crystal, symmetry, system, theory, result, experimental value
SrFeO2, P4/mmm, -, PBE, density of states within about 0.4 eV of the Fermi level 0.472 states/eV per atom; spin polarisation near the Fermi level -60.50 %; largest spin moment on one atom 2.664 μB, "ordered moment = 3.6 μB (for Fe, 10 K, neutron powder diffraction)"
ZrWSn2Se4S4, C2/m, 1 + 1 superlattice, PET-OMat-S (machine-learned potential), energy of formation -0.62 eV/atom, -